DFT results

According to BEEF-vdW, ZrPt3S8 in P-3m1 (remark: doubtful: it relaxed to a cell whose proportions differ from the given one's by over 8%) has an energy of formation of -0.61 eV/atom.
At the hybrid DFT (HSE06) level, YVOSe2 in C2/m shows a net moment of 0.40 μB/atom.
At the SCAN+rVV10 level, B1 ZnO (uniaxially strained by +0.75% along [001]) shows a volume of 9.7 Å³/atom. As measured, unstrained ZnO (P63mc) has a volume of 11.90 Å³/atom (293 K, diffraction).
According to hybrid DFT (HSE06), ordered In0.5Al0.5Sb in R3m (uniaxially strained by +1.6% along [11-20]) has a lattice constant a of 4.494 Å, a lattice constant c of 43.97 Å, a density of 4.941 g/cm³, a mean distance to the nearest neighbour of 2.723 Å, a shortest distance from Sb to its first shell of neighbours of 2.665 Å and a longest distance from Sb to its first shell of neighbours of 2.835 Å.
According to LAK, CaMgYZn in P4mm (remark: doubtful) has a density of states within about 0.2 eV of the Fermi level of 0.671 states/eV per atom.
According to HISS, Hg3SSe2 in P3m1 (under 8 GPa) has a calculated band gap of 0.48 eV.
At the DFT (r2SCAN) level, Al5P4As in Imm2 (at 4 GPa) shows a longest distance from Al to its first shell of neighbours of 2.412 Å and a change in volume of -4.087 %.
According to DFT (r2SCAN), Fr2ScInI6 in Fm-3m has an energy of formation of -1.54 eV/atom.
According to DFT (r2SCAN), Ta2ZrTiSi2 in C2/m has a density of 9.312 g/cm³, a mean distance to the nearest neighbour of 2.612 Å, a mean distance from Ti to its 8 nearest neighbours of 2.655 Å and a mean distance from Zr to its 8 nearest neighbours of 2.691 Å.
According to DFT-PBEsol, TiTa2W3 in Amm2 has a calculated band gap of 0.00 eV.
At the PET-OMat-S (machine-learned potential) level, ScZrRh6 in P4/mmm shows an energy of formation of -0.65 eV/atom.
According to DFT (r2SCAN), AuCuAl2Se4 in I-4 has a mean electron mass of 0.13 m_e.
At the HISS level, InHCl in I4/mmm (at 6 GPa) shows a lowest optical phonon at the zone centre (negative if imaginary) of 37.21 cm⁻¹.
According to DFT (LDA), Nb4B2SnO in P-6m2 has a calculated band gap of 0.00 eV.
According to DFT-PBEsol, Nb2Au3 in Fmmm has a calculated band gap of 0.00 eV.
At the PET-OMat-S (machine-learned potential) level, Y2Ag2ZnHgGa4 in C222 shows a lowest optical phonon at the zone centre (negative if imaginary) of 36.22 cm⁻¹.